Calculated properties

K2NaCl3 (I4/mmm), -2% biaxial strain in the (001) plane by vdW-DF-cx -> mean atomic volume 28 Å^3/atom
C36 NbCo2 by PET-OMat-S (machine-learned potential) -> mean atomic volume 13 Å^3/atom [experimental value: NbCo2 (Fd-3m): volume 12.95 Å³/atom (diffraction)]
BaCaNI (Pmm2), at 4 GPa by PET-OMat-S (machine-learned potential) -> mean atomic volume 31 Å^3/atom
YSiGeTaO8 (I-4m2) by SevenNet-0 (machine-learned potential) -> mean atomic volume 12 Å^3/atom
Cs2CdS2O6 (R-3m) by BLYP -> mean atomic volume 19 Å^3/atom
CdI2-type PtSe2 by DFT-LDA -> mean atomic volume 20 Å^3/atom [experimental value: volume 20.18 Å³/atom (diffraction)]
L12 SnPd3 (Pm-3m) by DFT (PBEsol) -> mean atomic volume 16 Å^3/atom [experimental value: volume 15.71 Å³/atom (diffraction)]
MgZn2O3 (Cmc21), [010] axis strained uniaxially by -1.6% by PET-OMat-S (machine-learned potential) -> mean atomic volume 12 Å^3/atom